Simulation summary

With DFT (PBE), we obtain for Zr2Ti3N5 (No. 12) (-2.4% uniaxial strain parallel to [001]) a V/N of 10.6 Å^3/atom.
Calculations on δ′-Ti2N (No. 141) (at 7.5 GPa) with CHGNet 0.3.0 (machine-learned potential) yield a V/N of 12.0 Å^3/atom. In the lab, Ti2N (I41/amd) at ambient pressure shows a volume of 12.58 Å³/atom (diffraction).
With MACE-MPA-0 (machine-learned potential), we obtain for LaSc2LuO6 (No. 155) a V/N of 13.0 Å^3/atom.
Calculations on Hf2AgCd (No. 99) ((001) plane strained biaxially by +3%) with PET-OMAD-S (machine-learned potential) yield a V/N of 20.2 Å^3/atom.
Calculations on Sc2GaN3 (P63/mmc) with DFT (r2SCAN) yield a V/N of 12.7 Å^3/atom.
With PET-OMat-S+D3(BJ) (machine-learned potential), we obtain for Al2PAs (No. 160) ((0001) plane strained biaxially by +2.4%) a V/N of 22.2 Å^3/atom.
With non-SCC DFTB (tight binding), we obtain for SiO2 (C2) a V/N of 16.2 Å^3/atom. Measurements on SiO2 (P3221) find a volume of 12.55 Å³/atom (diffraction).
Calculations on fcc Ir with DFT (PBE) yield a V/N of 14.4 Å^3/atom. In the lab, it shows a volume of 14.15 Å³/atom (diffraction).